Calculated properties

Na2HgO2 [I4/mmm] by DFT-PBEsol => bulk modulus K 47 GPa
Ta2WN3 [P-6m2] by PET-MAD-S 1.6 (machine-learned potential) => bulk modulus K 280 GPa
Hf2TiC3 [P-3m1] by SevenNet-0 (machine-learned potential) => bulk modulus K 247 GPa
MgZnO2 [No. 115] by DFT-PBEsol => bulk modulus K 133 GPa
L12 scandium trialuminide by PW91 => bulk modulus K 85 GPa [measured: bulk modulus = 91.5 GPa (L12 ordered cubic, 298 K)]
BAlP2 [No. 160] by DFT-PBEsol => bulk modulus K 108 GPa
tetragonal germania by DFT-PBEsol => bulk modulus K 231 GPa [measured: bulk modulus = 265 GPa (rutile type, K' fixed at 4, high-pressure X-ray diffraction)]
AlB2-type ScB2 [P6/mmm] by DFT-PBEsol => bulk modulus K 201 GPa [measured: bulk modulus = 196 GPa (powder, high-pressure X-ray diffraction)]
NiCuAl [No. 156] by DFT-PBEsol => bulk modulus K 152 GPa
Ga2AsN [No. 115] by PET-OMAD-S (machine-learned potential) => bulk modulus K 104 GPa
TiLi2Al [No. 225] by DFT-r2SCAN => bulk modulus K 62 GPa
RbKTe [No. 216] by rSCAN => bulk modulus K 13 GPa
alpha-germanium by DFT-PBE => bulk modulus K 59 GPa [measured: bulk modulus = 77 GPa (298 K)]
B2NAs [No. 115], +2% isotropic strain within the (100) plane by DFT-PBEsol => bulk modulus K 180 GPa
Ta3NbC2 [No. 156] by DFT-PBEsol => bulk modulus K 262 GPa
hcp cadmium metal by DFT-r2SCAN (remark: doubtful: it relaxed to a cell whose proportions differ from the given one's by over 8%) => bulk modulus K 48 GPa [measured: bulk modulus = 46.7 GPa (298 K, isothermal)]
Ba4Te3Se [No. 221] by DFT-PBEsol => bulk modulus K 34 GPa
CdCSe3 [No. 167] by SevenNet-0+D3(BJ) (machine-learned potential) => bulk modulus K 47 GPa
MgTe (magnesium telluride) [No. 36] by DFT-PBEsol => bulk modulus K 36 GPa
CdInAlO4 [No. 160] by DFT-PBEsol => bulk modulus K 162 GPa
TiTaW2 [Cmm2] by PET-OMat-S (machine-learned potential) => bulk modulus K 202 GPa
PtCuAl [No. 156] by DFT-PBEsol => bulk modulus K 171 GPa
delafossite CuAlO2 [R-3m] by DFT-PBEsol => bulk modulus K 184 GPa [measured: bulk modulus = 200 GPa (high-pressure X-ray diffraction)]
maldonite (Au2Bi), pressure: 2 GPa by DFT-PBEsol => bulk modulus K 134 GPa
MgCu2-type lanthanum dialuminide by DFT-PBEsol => bulk modulus K 71 GPa [measured: bulk modulus = 69 GPa]
TiTaNb2 [No. 99] by DFT-PBEsol => bulk modulus K 167 GPa
LaGa2 [No. 191] by DFT (LDA) => bulk modulus K 78 GPa
rock-salt zinc(II) oxide by DFT-PBE => bulk modulus K 168 GPa [measured: bulk modulus = 202.5 GPa (powder, 300 K, high-pressure X-ray diffraction)]
SrPd2P2 [No. 139] by PET-OMAD-S (machine-learned potential) => bulk modulus K 113 GPa
Mg2TiSiO6 [No. 146] by rigid-ion Morse (force field) => bulk modulus K 177 GPa
YGaN2 [No. 156] by SevenNet-l3i5 (machine-learned potential) => bulk modulus K 124 GPa
RbYS2 [No. 166] by DFT-PBEsol => bulk modulus K 46 GPa